Computed values

MnZrF6 (R-3); BLYP; maximum spin magnetic moment on a single atom: 4.564 μB
FeRbSe2 (I-4m2, No. 119); HSE06 (remark: not the ground state; doubtful: it relaxed to a cell whose proportions differ from the given one's by over 8%); maximum spin magnetic moment on a single atom: 3.973 μB; vs lab value: FeRbSe2 (C2/c): ordered moment 2.66 μB (powder, for Fe, neutron diffraction)
VFeCoSi (F-43m); HSE06 (remark: doubtful); maximum spin magnetic moment on a single atom: 1.552 μB
CuO3Si (Pmma, No. 51), under biaxial strain of +0.5% in the (001) plane; rVV10 (remark: not the ground state); maximum spin magnetic moment on a single atom: 0.665 μB; ΔE vs. the undeformed cell: 0.304 meV per atom; average in-plane normal stress (+ tensile, − compressive): 0.823 GPa
Cl4O4Sc3V (Fmm2, No. 42); r2SCAN+D3(BJ); maximum spin magnetic moment on a single atom: 1.633 μB; ΔE_mix vs. Pmmn ScOCl and Pmmn VOCl: 9.116 meV per atom
GdHBr2 (P63/mmc), on the lattice of ErHBr2; rVV10; maximum spin magnetic moment on a single atom: 6.763 μB
Ce6Ga2NO (Fm-3m, No. 225); PBEsol+SOC; maximum spin magnetic moment on a single atom: 0.461 μB; maximum absolute site-resolved orbital moment m_orb: 0.234 μB; ΔE_mix vs. Pm-3m Ce3GaN and Pm-3m Ce3GaO: -8.648 meV per atom
MnO3Si (R-3, No. 148), under biaxial strain of +1.6% in the (0001) plane; OFR2; maximum spin magnetic moment on a single atom: 4.433 μB
orthorhombic CuGeO3, under biaxial strain of -0.5% in the (001) plane; rVV10 (remark: not the ground state); maximum spin magnetic moment on a single atom: 0.645 μB; ΔE vs. the undeformed cell: 0.318 meV per atom; average in-plane normal stress (+ tensile, − compressive): -0.828 GPa
AgCr4NiS8 (F-43m), on the lattice of AgCr4NiSe8; LDA (remark: doubtful); maximum spin magnetic moment on a single atom: 2.712 μB
Cl2F4FrRu (P-1, No. 2); LDA (remark: not the ground state); maximum spin magnetic moment on a single atom: 1.934 μB
Sn3V (I4/mmm, No. 139); HSE06 (remark: doubtful: differences from other cells or methods may come from unequal k-meshes, smearings or other settings); maximum spin magnetic moment on a single atom: 3.159 μB
CsF6Os (R-3, No. 148), -3% axial strain in the [1-100] direction; vdW-DF-cx; maximum spin magnetic moment on a single atom: 2.166 μB
beta-Co2As2O7 (C2/m), at 10 GPa; HISS; maximum spin magnetic moment on a single atom: 2.714 μB
Mn2CdHgS3Se (Pm), on the lattice of Zn2CdHgS3Se; r2SCAN; maximum spin magnetic moment on a single atom: 4.350 μB
NaLi2MoF6 (R-3); TASK; maximum spin magnetic moment on a single atom: 2.713 μB